{"formula": "AsLiSSe", "sg": "Pm", "xc": "revPBE0", "remark": "doubtful", "reflectance at 589 nm [%]": 59.59, "extinction coefficient at 589 nm": 3.801}
{"formula": "CsAuHgTeSe", "sg": "Aem2", "case": "1 + 1 superlattice", "xc": "DFT-HSE06", "volume [Å³ per atom]": 36.0}
{"formula": "LiSe2Sm", "sg": "R-3m", "xc": "DFT-PBEsol", "net magnetic moment [μB per atom]": 1.25}
{"formula": "AlB4In", "sg": "Pmmm", "case": "m/n superlattice, m = 1, n = 1", "xc": "DFT-PBEsol", "bulk modulus [GPa]": 161}
{"formula": "Au2MnRhS4", "sg": "P2", "case": "m/n superlattice, m = 1, n = 1", "xc": "DFT-PBEsol", "density of states within about 0.4 eV of the Fermi level [states/eV per atom]": 0.413, "spin polarisation near the Fermi level [%]": -64.32, "largest spin moment on one atom [μB]": 1.974}
{"formula": "L12 Pd3Sn", "xc": "DFT-r2SCAN", "lattice constant a [Å]": 4.001, "density [g/cm³]": 11.35, "mean distance to the nearest neighbour [Å]": 2.829, "mean distance from Sn to its 12 nearest neighbours [Å]": 2.829, "lab value": "a = 3.976 Å (diffraction)"}
{"formula": "Zr2Ta2FeCo", "sg": "P4212", "case": "1 + 1 superlattice", "xc": "LDA (VWN)", "density of states within about 0.4 eV of the Fermi level [states/eV per atom]": 1.180}
{"formula": "AlGaSn4Y4", "sg": "Pmmm", "case": "m/n superlattice, m = 1, n = 1", "xc": "MS0", "density of states within about 0.4 eV of the Fermi level [states/eV per atom]": 0.457}
{"formula": "GaGeScTe", "sg": "P2/m", "case": "m/n superlattice, m = 1, n = 1", "xc": "PET-OMat-S (machine-learned potential)", "volume [Å³ per atom]": 23.7}
{"formula": "AgH4Li3S4", "sg": "P2", "xc": "PET-OMat-S (machine-learned potential)", "bulk modulus [GPa]": 23}
{"formula": "Co3Ni", "sg": "P4/mmm", "xc": "DFT-r2SCAN", "net magnetic moment [μB per atom]": 1.56}
{"formula": "Co4MnSn2Ti", "sg": "P4/nmm", "case": "m/n superlattice, m = 2, n = 2", "xc": "PET-OMat-S (machine-learned potential)", "volume [Å³ per atom]": 13.8}